formula  space group  functional  remark  result  experimental value
α-Eu<sub>2</sub>GeS<sub>4</sub>  -  r2SCAN meta-GGA  -  average volume per atom 24.6 Å³ per atom  Eu2GeS4 (P21/m): volume = 24.56 Å³/atom (diffraction)
TlPd<sub>2</sub>Se<sub>3</sub>  P-3m1, #164  HSE06 hybrid DFT  -  calculated energy band gap 0.00 eV  -
CrRuCl<sub>6</sub>  P-62m, #189  r2SCAN+U  the magnetic order is undecided  net spin moment 0.00 Bohr magnetons per atom  -
Na3MgF5  P63/mcm  r2SCAN meta-GGA  -  E<sub>f</sub> -3.13 eV/atom  -
MnNiP  P4/nmm  r2SCAN+rVV10  -  net spin moment 0.00 Bohr magnetons per atom  -
cinnabar-type HgTe  -  rev-vdW-DF2  -  average volume per atom 31.3 Å³ per atom  HgTe (F-43m): volume = 33.85 Å³/atom (diffraction)
CdMn<sub>3</sub>O<sub>4</sub>  P-43m, #215  r2SCAN+U  -  E<sub>f</sub> -1.77 eV/atom  -
LiMnFe<sub>2</sub>O<sub>4</sub>  I-4m2, #119  r2SCAN meta-GGA  -  E<sub>f</sub> -1.73 eV/atom  -
SrRh2B2  I4/mmm  DFT (PBE)  -  net spin moment 0.00 Bohr magnetons per atom  -
La<sub>2</sub>TeI<sub>2</sub>  R-3m, #166  vdW-DF3-opt2  -  E<sub>f</sub> -1.52 eV/atom  -
BaThS<sub>6</sub>  Pm-3, #200  HSE06 hybrid DFT  -  net spin moment 0.00 Bohr magnetons per atom  -
alpha-Al2O3  R-3c  r2SCAN+U  -  average volume per atom 8.5 Å³ per atom  volume = 8.50 Å³/atom (diffraction)
W<sub>2</sub>ReB<sub>3</sub>  Cmcm, #63  r2SCAN meta-GGA  -  G 181.5 GPa; E 467 GPa  -
RbNi<sub>3</sub>O<sub>6</sub>  P6<sub>3</sub>/mcm, #193  r2SCAN+rVV10  -  average volume per atom 13.4 Å³ per atom  -
NaLaRuH<sub>6</sub>  F-43m, #216  r2SCAN meta-GGA  -  average volume per atom 10.8 Å³ per atom  -
Zr<sub>2</sub>GeO<sub>6</sub>  P-1, #2  DFT (PBE)  -  E<sub>f</sub> -2.79 eV/atom  -
CaEuNH  R3m, #160  r2SCAN meta-GGA  -  average volume per atom 16.7 Å³ per atom  -
KNiMn<sub>3</sub>O<sub>8</sub>  R-3m, #166  r2SCAN+U  -  mass density 3.51 g cm⁻³  -
β-tridymite-type BeF2  P63/mmc  r2SCAN meta-GGA  -  bulk modulus 73 GPa  BeF2 (amorphous): bulk modulus = 19 GPa (adiabatic)
Cs<sub>2</sub>Au<sub>2</sub>BrCl<sub>5</sub>  Cmmm, #65  HSE06 hybrid DFT  -  calculated energy band gap 0.67 eV  -
NbMnSi  P-62m, #189  r2SCAN meta-GGA  -  G 104 GPa; E 255 GPa  -
rhombohedral Bi2Te3  R-3m  r2SCAN+D4  -  E<sub>f</sub> -0.26 eV/atom  formation enthalpy = -79.21 kJ/mol (powder, 298 K, EMF of concentration cells)
VOCl  Pmmn  r2SCAN meta-GGA  -  maximum local magnetic moment 1.49 μ_B; saturation magnetic polarisation J<sub>s</sub> 0.00 T; energy of the lowest non-ferromagnetic order relative to the ferromagnetic state -17 meV per magnetic atom  ordered moment = 1.3 μB (for V, 2 K, neutron powder diffraction)
SrPtBi  Pnma, #62  r2SCAN meta-GGA  -  E<sub>f</sub> -0.87 eV/atom  -